According to DFT-PBEsol, Al5P2Sb3 (11-20) (R3m) (t_film = 8.3 Å) has an EA of 4.33 eV. According to PET-MAD-S 1.6 (machine-learned potential), CaMg5Se6 (C2/m) (remark: without LO-TO splitting) has a maximum zone-center phonon frequency (no LO-TO splitting) of 324 cm^-1. According to DFT-PBEsol, zircon-type scandium vanadate has an atomic volume of 11.6 A^3/atom. Experiment gives it a volume of 11.72 Å³/atom (diffraction). At the DFT-PBEsol level, a neutral As vacancy in In4NP2As (Amm2) (32-atom cell, from the pure elements) shows a defect formation enthalpy ΔH_f of 0.77 eV. At the DFT-HSE06 level, a Fe-for-Ti substitution (15-fold site) in Ti3SnN (Cmcm) (on 1 of 18 sublattice sites) (remark: doubtful: the cells may be in different spin or electronic states, so their differences needn't come from the stated change) shows a N(E) within ~0.4 eV of E_F of 0.358 states/eV per atom. At the DFT-HSE06 level, Cd2Hg2ZnS5 (010) (Cm) (t_film = 4.1 Å) shows a computed min. direct gap of 2.711 eV. At the DFT-r2SCAN level, YMnVSi2 (I-4m2) (remark: doubtful; without LO-TO splitting) shows a maximum zone-center phonon frequency (no LO-TO splitting) of 409 cm^-1. According to DFT-PBEsol, Ba4AsSe2 (010) (Cmcm) (t_film = 15.1 Å) has a surface energy σ of 0.50 J m⁻². According to PET-OMAD-S (machine-learned potential), neutral antisite Pd on the Mg sublattice in MgZrPdCu (F-43m) (32-site supercell, all Δμ = 0 relative to the elemental phases) has a defect formation enthalpy ΔH_f of 0.09 eV. According to DFT-r2SCAN, a neutral Hf vacancy (site 5 of 5) in TiHf5NbC7 (Cm) (42-site supercell, all Δμ = 0 relative to the elemental phases) has a defect formation enthalpy ΔH_f of 9.96 eV. At the DFT (LDA) level, InGa2P3 (Pm) shows a computed largest gap near E_F of 0.849 eV and a computed E_gap (HOMO-LUMO) of 0.849 eV. At the LAK level, gallium tantalate (110) (Pnc2) (t_film = 8.5 Å) shows an EA of 4.63 eV. At the PET-OMat-S (machine-learned potential) level, CuHg2AlSe4 (Pmn2_1) shows a bulk modulus B of 50 GPa. According to DFT-HSE06, rubidium hydrosulfide (11-20) (R3m) (t_film = 10.3 Å) has a z_max − z_min of the slab's atomic positions of 8.922 angstrom and a separation of the closest pair of atoms of 1.344 angstrom. According to DFT-HSE06, a neutral Hf vacancy (15-fold site) in Hf5AlSn2 (C2/c) (32-site supercell, all Δμ = 0 relative to the elemental phases) (remark: doubtful: it includes the strain energy of another functional's geometry) has a defect formation enthalpy ΔH_f of 2.71 eV. According to DFT-r2SCAN, a Pb-for-Ga substitution (next to 3 As and 1 P) in InGa3PAs3 (P1) (on 1 of 12 sublattice sites) (remark: doubtful) has a ΔE_sub of 1.67 eV.